First-principles data

Q: What does DFT-r2SCAN give for L12 ZrRh3(1 0 0)?
A: The surface energy γ is 2.50 J m-2.

Q: What does DFT-r2SCAN give for Pd11Ag24Bi (Cm)?
A: The net magnetic moment μ is 0.00 μ_B/atom.

Task: estimate the DFT-r2SCAN result for Ir4Cu2Ga9 (P-4c2).
Answer: net magnetic moment μ 0.00 μ_B/atom

Task: estimate the r2SCAN+rVV10 result for Ca11CdW2O12F12(1 1 0) (P1).
Answer: surface energy γ 0.87 J m-2

Task: estimate the DFT-r2SCAN result for TiTa6V12WS38 (P1) (remark: the magnetic order is undecided).
Answer: net magnetic moment μ 0.00 μ_B/atom

Task: estimate the a fit to the RPA's screening (on r2SCAN's bands) result for zircon-type ThGeO4.
Answer: screening parameter 1.38 Å⁻¹

Q: What does DFT-r2SCAN give for SrSc6Hf7N14(10-11) (R-3)?
A: The work function Φ is 2.43 eV.

Q: What does DFT-r2SCAN give for Nb5Ni6Sn6 (Cm)?
A: The rigidity modulus is 73 GPa and the Young's modulus (Y) is 186 GPa.

Q: What does DFT-r2SCAN give for the He_i defect in Ca5EuMn2N6 (Pm)?
A: The single-atom helium binding energy in the host is -0.45 eV, the relaxation volume of one He interstitial is 2.0 Å^3 and the Δμ_tot of the cell upon incorporation of a single He atom is 0.00 μ_B.

Task: estimate the r2SCAN+rVV10 result for Ta24InSe7 (P4mm).
Answer: atomic volume 18.5 Å3/atom

Task: estimate the DFT-r2SCAN result for RaSi5PN9 (Pmn2_1).
Answer: ρ_calc 4.56 g/cm3, signed distance to the hull of all other phases (positive above) 47 meV per atom and crystal binding energy relative to isolated atoms 5.65 eV per atom

Q: What does DFT-r2SCAN give for Pb4Ru4O13 (F-43m)?
A: The ΔHf is -1.26 eV per atom.

Q: What does r2SCAN+rVV10 give for RbY2InSe4 (R-3m)?
A: The rigidity modulus is 25 GPa and the Young's modulus (Y) is 64 GPa.

Q: What does r2SCAN+rVV10 give for Y7Ni4Sb3Te6 (P31m)?
A: The bulk modulus B0 is 52 GPa.

Q: What does DFT-r2SCAN give for HfFeSn (P63mc)?
A: The net magnetic moment μ is 0.00 μ_B/atom.

Task: estimate the DFT-r2SCAN result for NaZr2NS2 (P-3m1).
Answer: rigidity modulus 65 GPa and Young's modulus (Y) 160 GPa

Task: estimate the DFT-HSE06 result for LiTa(BO3)2 (R-3).
Answer: theoretical smallest direct band-gap energy Eg,dir 5.77 eV and theoretical SOC-corrected band gap 5.69 eV

Task: estimate the DFT-r2SCAN result for ThCoAsN (P4/nmm).
Answer: ΔHf -1.23 eV per atom

Q: What does DFT-HSE06 give for V13S24 (R-3)?
A: The theoretical band-gap energy is 0.37 eV.

Q: What does DFT-r2SCAN give for Au2Al3Bi (P-3m1)?
A: The rigidity modulus is 23 GPa and the Young's modulus (Y) is 62 GPa.

Task: estimate the optB86b-vdW result for B2S3 (Ama2).
Answer: atomic volume 20.6 Å3/atom
In experiments on B2S3 (P21/c), the volume is 20.04 Å³/atom (diffraction).

Q: What does DFT-r2SCAN give for Hf4AuH4 (P-4m2) (NSP calculation)?
A: The atomic volume is 12.8 Å3/atom.

Q: What does DFT-r2SCAN give for Mg4MnTaN6(1 0 -1) (C2) (slab: large)?
A: The DFT-r2SCAN adsorption energy of atomic chlorine is -0.56 eV.

Q: What does r2SCAN+rVV10 give for ZnI2 (P-3m1)?
A: The net magnetic moment μ is 0.00 μ_B/atom.